First-principles data

Compound & Space group & Case & Functional & Volume [Å³/atom] & experiment \\
\hline
PdCo5 & P-3m1, no. 164 & - & GGA-PBEsol & 11 & - \\
IrRu2NbO8 & Imm2, no. 44 & at a pressure of 10 GPa & r²SCAN & 11 & - \\
Ge2SSe3 & C2 & - & revPBE & 30 & - \\
C14 Mn2Ti & - & uniaxial [1-100] strain of +3% & PET-OMAD-S (machine-learned potential) & 12 & unstrained Mn2Ti (P63/mmc): volume 13.27 Å³/atom (diffraction) \\
TlAgHfMg & F-43m, no. 216 & - & LDA & 19 & - \\
SnSi2Ge3 & Imm2, no. 44 & uniaxial [001] strain of -0.5% & GGA-PBEsol & 23 & - \\
Al12Mo2NbTa & Pmmm, no. 47 & uniaxial [100] strain of -3.6% & r²SCAN & 15 & - \\
rock-salt indium nitride & - & (001) in-plane biaxial strain of +0.75% & GFN1-xTB (tight binding) & 15 & unstrained InN (P63mc): volume 15.39 Å³/atom (diffraction) \\
NiAs-type nickel bismuthide & - & - & GGA-PBEsol & 19 & - \\
GaPO4 & I-4 & +3.6% uniaxial strain along [110] & MACE-MPA-0 (machine-learned potential) & 16 & unstrained GaPO4 (P3121): volume 12.74 Å³/atom (293 K, diffraction) \\
La2AgCuSi2 & P-6m2 & -0.8% uniaxial strain along [0001] & PBE+D3 & 22 & - \\
TiHfPb2O6 & I4mm, no. 107 & - & SevenNet-0 (machine-learned potential) & 14 & - \\
Al3InZn2O8 & R-3m, no. 166 & - & GGA-PBEsol & 10 & - \\
In4TeSe2S & P3m1, no. 156 & - & SevenNet-0+D3(BJ) (machine-learned potential) & 30 & - \\
CaB2PtO6 & R-3, no. 148 & (10-10) in-plane biaxial strain of +0.5% & GGA-PBE & 11 & - \\
SrZrO3 (strontium zirconate) & R3m, no. 160 & - & AM05 & 14 & SrZrO3 (Pnma): volume 13.79 Å³/atom (diffraction) \\